Computed values

According to PBE+U, rubidium iron molybdate (RbFeMo2O8) (P-3m1, No. 164) has a net magnetic moment μ of 0.42 μB per atom.
At the optB86b-vdW level, a freestanding sheet of MnPTe3 shows a net magnetic moment μ of 0.33 μB per atom.
At the rev-vdW-DF2 level, VMo3S7Se (P3m1, No. 156) (-0.5% biaxial strain parallel to (0001)) shows a net magnetic moment μ of 0.06 μB per atom.
According to GGA-PBE, lithium iron phosphate (LiFePO4) (R-3, No. 148) (+1.5% biaxial strain parallel to (0001)) (remark: not the ground state) has a net magnetic moment μ of 0.00 μB per atom. In the lab, unstrained LiFePO4 (orthorhombic olivine, Pnma) shows a saturation moment per atom of 0.6286 μB (single crystal, in a saturating field, 5 K, pulsed-field magnetization).
According to PBE+U, InCoLiF6 (P321, No. 150) has a net magnetic moment μ of 0.33 μB per atom.
At the RPBE level, CsCl-type ZnMn (+1.6% biaxial strain parallel to (001), zero out-of-plane strain) shows a net magnetic moment μ of 0.00 μB per atom.
At the LAK level, WMnSb2 (P-3m1, No. 164) (at 3 GPa) shows a net magnetic moment μ of 0.86 μB per atom.
According to PBEsol+U, goethite (HFeO2) (Pnma, No. 62) (+1% biaxial strain parallel to (010)) has a net magnetic moment μ of 0.00 μB per atom.
According to GGA-PBEsol, NiPdCoFe (Pmmm, No. 47) (-1.5% biaxial strain parallel to (100)) has a net magnetic moment μ of 1.38 μB per atom. As measured, unstrained Fe0.25Co0.25Ni0.25Pd0.25 (alloy, Fm-3m) has a saturation moment per atom of 1.458 μB (50 K, isothermal magnetization curve).
According to rev-vdW-DF2, Mn2SrAs2 (P-3m1, No. 164) (fixed SrMn2P2 cell) has a net magnetic moment μ of 0.75 μB per atom.
At the GGA-PBEsol level, TaFe3 (Fm-3m) shows a net magnetic moment μ of 1.26 μB per atom.
According to GGA-PBE, Sn3Co2Fe (Cmmm, No. 65) has a net magnetic moment μ of 0.59 μB per atom.
According to HSE, Mn3NiLi2O8 (R-3m, No. 166) (remark: not the ground state) has a net magnetic moment μ of 0.79 μB per atom. When LiNi0.5Mn1.5O4 (cation-ordered cubic spinel, P4332) is measured, the saturation moment per atom is 0.4571 μB (powder, 2 K, VSM magnetization isotherm).
According to GGA-PBEsol, Mn2NF (R-3m, No. 166) (fixed Fe2NF cell) has a net magnetic moment μ of 0.93 μB per atom.
According to GGA-PBEsol, Cr4C3N (Pm-3m, No. 221) (fixed Nb4C3N cell) has a net magnetic moment μ of 1.03 μB per atom.
According to GGA-PBEsol, Cu4Co4YLaAs4 (Pm, No. 6) has a net magnetic moment μ of 0.13 μB per atom.